Computed values

When Ag2TlBiCl6 in R3 (+1% biaxial strain in the (0001) plane) is calculated with HSE06, the computed direct band gap is 4.075 eV.

We ran PBEsol on alpha-germanium nitride (+1.2% uniaxial deformation along [11-20]) and found that its computed direct band gap is 2.135 eV.

When stannite-type CdCu2SiTe4 ((110) plane strained biaxially by +1%) is calculated with HISS+SOC, the computed direct band gap is 1.415 eV, the ΔE vs. the undeformed cell is 1.728 meV atom⁻¹ and the average in-plane stress (tensile positive) is 0.987 GPa.

When zincblende indium antimonide (-1.2% uniaxial deformation along [001]) is calculated with PBE0 (remark: doubtful: the run may have ended in a false, metastable or unconverged electronic or spin state), the computed direct band gap is 0.176 eV. As measured, unstrained InSb (ZnS type, F-43m) has a band gap of 0.17 eV (298 K).

When monoclinic copper germanium sulfide ((001) plane strained biaxially by -0.75%) is calculated with HISS, the computed direct band gap is 2.022 eV, the ΔE vs. the undeformed cell is 1.082 meV atom⁻¹ and the average in-plane stress (tensile positive) is -1.238 GPa. When unstrained Cu2GeS3 (Cc) is measured, the band gap is 1.59 eV (exciton photoluminescence).

We ran r2SCAN0 on alpha-zinc pyrovanadate in C2/c ([001] axis strained by -1.5%, remaining dimensions unchanged) and found that its computed direct band gap is 5.378 eV, its ΔE vs. the undeformed cell is 1.519 meV atom⁻¹ and its uniaxial tensile stress (negative in compression) is -2.495 GPa.

When trigonal CsGeSbBr6 in P312 is calculated with r2SCAN0, the computed direct band gap is 4.420 eV.

We ran PBEsol on K2BaMo2O8 in R-3m (+2% uniaxial strain along [1-100], other dimensions held) and found that its computed direct band gap is 4.576 eV.

We ran evGW0@r2SCAN on zinc-blende BeSe in F-43m and found that its computed direct band gap is 6.118 eV. Measurements on it find a smallest direct gap of 5.5 eV (zincblende, direct gap at zone centre).

When CdLiVO4 in Cmcm (at 5 GPa) is calculated with PBE0-1/3, the computed direct band gap is 6.106 eV.

When tetragonal Al2GaYN4 in P-42m is calculated with GW (G0W0@PBEsol), the computed direct band gap is 3.718 eV.

We ran r2SCAN on cubic Ba2AlNbO6 (barium aluminum niobate) in Fm-3m (-1.2% uniaxial deformation along [111]) and found that its computed direct band gap is 3.428 eV.

We ran PBEsol on Ag3PS4 in Pmn21 (+1% biaxial strain in the (100) plane) and found that its computed direct band gap is 0.913 eV. In experiments on unstrained Ag3PS4 (Pmn21), the band gap is 2.43 eV (powder, diffuse reflectance).

When rocksalt cadmium selenide ((001) plane strained biaxially by -1%) is calculated with HSE06 (remark: doubtful), the computed direct band gap is 1.804 eV. When unstrained CdSe (P63mc) is measured, the band gap is 1.8 eV (0 K).

When tetragonal TlAg2BSe4 in I-4 is calculated with mTASK, the computed direct band gap is 0.881 eV.

We ran r2SCAN on niobium iron antimonide half-Heusler ((001) plane strained biaxially by -1%) and found that its computed direct band gap is 1.389 eV.

We ran LDA on Zn3PI3 in Pm and found that its computed direct band gap is 1.746 eV.

We ran GW (G0W0@r2SCAN) on monoclinic ZnNaSO4F in C2/c and found that its computed direct band gap is 7.926 eV.

We ran HSE06 on rhombohedral Ba2SeTe in R-3m and found that its computed direct band gap is 2.788 eV.

When KLaSe2 in R-3m is calculated with r2SCAN+SOC, the computed direct band gap is 2.863 eV.

We ran optB88-vdW on orthorhombic Y2GeO5 (yttrium oxyorthogermanate) in Cmc2_1 (using the Bi2GeO5 cell parameters) and found that its computed direct band gap is 2.905 eV.

When monoclinic Ga2Li2S3Se in C2 is calculated with HISS, the computed direct band gap is 4.529 eV, the reciprocal of the direction-averaged inverse hole effective mass is 0.577 m0, the GH is 24.74 GPa, the aggregate Young's modulus Y (VRH) is 63.51 GPa, the Hill-averaged Poisson ratio is 0.284 and the longitudinal wave speed cL in a polycrystal is 4.963 km/s.

When tetragonal PbAgSeF in P4/nmm is calculated with PBEsol, the computed direct band gap is 1.512 eV.

When tetragonal Al4AsSb3 in P-4m2 (+2% uniaxial deformation along [100]) is calculated with HLE17, the computed direct band gap is 1.339 eV.